DFT results

LaVI5O16 (P21/c) by r2SCANh -> spin moment of V 0.72 μB
zircon-type YPO4 by revPBE -> lattice constant a 7.045 Å, lattice constant c 6.074 Å [experiment: a = 6.885, c = 5.982 Å]
Mn2BaAs2 (I4/mmm, no. 139) by optB86b-vdW -> lattice constant a 4.052 Å, lattice constant c 13.173 Å [experiment: a = 4.168, c = 13.468 Å (tetragonal ThCr2Si2-type, 300 K, neutron powder diffraction)]
β-SeCl4 by revTPSS (remark: it relaxed far from the starting structure) -> volume 42.1 Å³ per atom [experiment: volume = 27.18 Å³/atom (diffraction)]
PdCs2Se8 (I4_1/acd, no. 142) by DFT-PBEsol -> volume 32.4 Å³ per atom
MnSiO3 clinopyroxene by rev-vdW-DF2 -> isotropic shear modulus 40.3 GPa, isotropic Young's modulus 104 GPa, isotropic Poisson's ratio 0.292, elastic constant C11 126 GPa, elastic constant C12 53.2 GPa, elastic constant C13 58.8 GPa
Tl2Cu2SnS4 (Ibam), on the r2SCAN structure by hybrid DFT (HSE06) -> theoretical band gap 1.05 eV [experiment: band gap = 1.4 eV (powder)]
m-VLaO4 by B3LYP -> theoretical band gap 5.45 eV [experiment: optical gap = 3.4 eV (roughly, from a Tauc plot that assumes an indirect gap, at room temperature, by diffuse reflectance, on a polycrystal)]
α-Bi2Mg3 by hybrid DFT (HSE06) -> elastic constant C33 75.3 GPa, elastic constant C44 13.0 GPa, elastic constant C66 16.4 GPa
Ga3Nd3Ge2O10S3 (P-62c, no. 190) by DFT-PBE -> energy of formation -2.10 eV per atom
perovskite OsNaO3 by HSEsol -> isotropic shear modulus 106 GPa, isotropic Young's modulus 265 GPa, isotropic Poisson's ratio 0.249, elastic constant C11 314 GPa, elastic constant C12 78.9 GPa, elastic constant C13 154 GPa
AgCs2F4 (Cmce, no. 64) by optB88-vdW -> spin moment of Ag 0.43 μB
beta-AlK3F6 (I4/m, no. 87) by vdW-DF2 -> lattice constant a 13.489 Å, lattice constant c 8.735 Å
NASICON-type RbTi2P3O12 by revPBE+D3 -> elastic constant C33 219 GPa, elastic constant C44 79.6 GPa, elastic constant C66 46.8 GPa
mullite-type Mn2BiO5 by vdW-DF2, Reuss's bound, as under hydrostatic pressure -> bulk modulus 120 GPa [experiment: bulk modulus = 138 GPa (synchrotron powder XRD in diamond anvil cell)]
GdK3F6 (P2_1/c, no. 14) by AM05 -> theoretical band gap 4.48 eV
ScNi2 (Fd-3m) by HSEsol -> energy of formation -0.46 eV per atom [experiment: formation enthalpy = -129 kJ/mol (powder, direct synthesis calorimetry)]
Mo2S3 (P2_1/m, no. 11) by BLYP -> spin moment of Mo 0.00 μB
orthorhombic FeTe2, with r2SCAN cell and atomic positions by HSE06 with spin-orbit coupling -> theoretical band gap 1.09 eV [experiment: band gap = 0.92 eV (thermal gap)]
InBr (Cmcm, no. 63) by RPBE (remark: it relaxed far from the starting structure) -> electronic permittivity 3.58 [experiment: electronic permittivity = 6.5]
EuLi2GeS4 (I-42m, no. 121) by optB88-vdW -> net moment 0.87 μB per atom
KInTe2O6 (Pnma, no. 62) by DFT-PBE -> lattice constant a 13.576 Å, lattice constant b 5.908 Å, lattice constant c 8.713 Å [experiment: a = 13.304, b = 5.834, c = 8.251 Å (298 K, diffraction, on the paper's own axes)]
SbSeI (Pnma, no. 62) by PBE0 -> highest phonon at Γ with LO-TO splitting 235 cm⁻¹
C14 Mn2Sc (P6_3/mmc, no. 194) by optB86b-vdW -> lattice constant a 4.841 Å, lattice constant c 8.045 Å [experiment: a = 5.03, c = 8.19 Å (MgZn2 type (C14))]
bismoclite (BiOCl) by revTPSS -> energy of formation -1.33 eV per atom [experiment: formation enthalpy = -87.7 kcal/mol (298 K)]
Cs3Sb2Br9 (P-3m1, no. 164) by HSE06+D3 -> lattice constant a 7.795 Å, lattice constant c 9.616 Å [experiment: a = 7.93, c = 9.716 Å (diffraction)]
rock-salt AgCl (Fm-3m) by AM05 -> theoretical band gap 0.83 eV [experiment: band gap = 3.28 eV]
filled skutterudite Fe4CaSb12 by revPBE -> volume 23.3 Å³ per atom
double perovskite TaAlCa2O6 by PBE0 -> electronic permittivity 3.79
tetragonal SrC2 (I4/mmm) by MS2 -> lattice constant a 4.085 Å, lattice constant c 6.789 Å [experiment: a = 4.11 Å]
cotunnite-type SrH2 (Pnma) by DFT (LDA) -> volume 13.7 Å³ per atom [experiment: volume = 14.93 Å³/atom (293 K, diffraction)]
cubic BiAgCs2Br6 by rVV10 -> bulk modulus 26 GPa [experiment: bulk modulus = 27.3 GPa]